DFT results

Task: estimate the DFT code (r2SCAN) result for BAs grown at 900 °C with anion share 0, incorporating 50% BP and 10^17.5 silicon atoms per cm³ (remark: an upper limit).
Answer: log10 of the compensating charge concentration in cm⁻³ 12

Q: What does our DFT code (r2SCAN) give for Mg-doped GaN (10^18 cm⁻³) grown at 900 °C with an anion share of 1?
A: The E$_{F}$ at 300 K is 0.171 eV.

Q: What does r2SCAN+rVV10 give for moncheite (PtTe$_{2}$)?
A: The formation energy is -0.4 eV per atom.
When PtTe2 (P-3m1) is measured, the formation enthalpy is -14 kcal/mol, or -0.202 eV/atom (298 K).

Task: estimate the VASP (PBEsol) result for strained Si (ε = +0.35%) with Al concentration 1×10¹⁵ cm⁻³.
Answer: binding energy 40.7 meV, ⟨r²⟩^(1/2) 2.65 nm and T$_{freeze}$-out 76.5 K

Task: estimate the DD-RSH-CAM with spin-orbit coupling result for Ba$_{11}$Te$_{3}$Se$_{6}$F$_{4}$ (R-3m).
Answer: theoretical E$_{g}$^dir − E$_{g}$ (DD-RSH-CAM) 0.52 eV

Q: What does VASP (PBEsol with hybrid band edges) give for germanium (dopant: gallium, concentration: 10^19.95 atoms/cm³, growth temperature: 800 °C)?
A: The base-10 logarithm of the hole concentration per cm³ is 19.95, the log10 of the solid solubility limit in atoms/cm³ is 20.58 and the thermodynamic supersaturation is -0.406 eV.

Task: estimate the DFT (r2SCAN) result for CaTbAl$_{6}$ (P-6m2).
Answer: theoretical density 3.72 g/cm3 and total DOS at the Fermi energy 0.375 per eV per atom

Task: estimate the DFT (r2SCAN) result for the (111) surface of Cs$_{2}$SnO$_{3}$ (Cmcm).
Answer: surface energy σ 0.4 J/m²

Task: estimate the DFT (r2SCAN) result for the (001) surface of NbGeAs (P4/nmm).
Answer: surface energy σ 1.0 J/m²

Q: What does PET-MAD, on structures that it relaxed and DFT didn't give for the (001) surface of LaZrSn (I4/mmm) (remark: on (001), nearest to La and Sn)?
A: The energy barrier for dissociating gaseous NH$_{3}$ on the surface from a machine learning force field (MLFF), with structures optimised by the same model is 0.50 eV, the ΔE‡(NH$_{3}$* dissociation, MLIP//MLIP) is 1.05 eV and the transition-state energy E$_{TS}$ for dissociative adsorption of NH$_{3}$ (ML force field for both relaxation and energies) is 0.50 eV.

Task: estimate the hybrid DFT (HSE06) result for AcB$_{3}$O$_{6}$ (C2/c).
Answer: theoretical smallest direct band-gap energy E$_{g}$,dir 7.21 eV

Q: What does r2SCAN+rVV10 give for the (001) surface of ZrPS (P4/nmm)?
A: The surface energy σ is 0.5 J/m².

Task: estimate the DFT (PBE) result for the (001) surface of CaAu (I41/amd).
Answer: WF 2.7 eV

Q: What does B3LYP-D3(BJ) give for SiMe3(NiPr2), 250 °C?
A: The transition-state (TS) energy for the reaction on oxide is 0.37 eV and the ΔE$_{rxn}$ on oxide is -0.97 eV.

Task: estimate the DFT (r2SCAN) result for NaReN2 (R3m).
Answer: magnetic moment 0.0 μB/atom

Task: estimate the DFT (r2SCAN) result for LuCu4Al8 (I4/mmm).
Answer: cell volume per atom 15 Å3/atom

Q: What does DFT (r2SCAN) give for Na2UAs2 (P-3m1)?
A: The theoretical density is 5.70 g/cm3, the energy relative to the most stable decomposition products is -2 meV/atom, the E$_{coh}$ is 3.48 eV per atom and the total DOS at the Fermi energy is 0.47 per eV per atom.

Task: estimate the DFT (r2SCAN) result for C11H9O10 (R3).
Answer: cell volume per atom 12 Å3/atom

Task: estimate the VASP (PBE) and PyCCE result for NV⁻ in diamond with back Ge at (+2, +2, −2)% strain, 0.57% ¹³C.
Answer: nuclear memories per centre 0.163, FID time T2* 4.08 µs and spin coherence time T$_{2}$ 1.73 ms

Q: What does golden-rule ionisation rates on PBE orbitals with energies matched to HSE06 give for a 1.7 µm GaP film with a doping density of 1 × 10^15 cm^-3?
A: The ionization threshold energy for electrons is 3.66 eV.

Q: What does r2SCAN+rVV10 give for ThPtAuGe$_{2}$ (I4mm)?
A: The formation energy is -0.7 eV per atom.

Q: What does r2SCAN+rVV10 give for Na$_{2}$CoIrS$_{4}$ (P2/m)?
A: The magnetic moment is 0.0 μB/atom.

Task: estimate the DFT (r2SCAN) result for fluorite-type LuH2 (Fm-3m) (no spin).
Answer: cell volume per atom 10 Å3/atom
In the lab, LuH2 (Fm-3m) shows a volume of 10.62 Å³/atom (diffraction).

Task: estimate the r2SCAN+rVV10 result for the (0001) surface of 4H-SnS$_{2}$.
Answer: surface energy σ 0.1 J/m²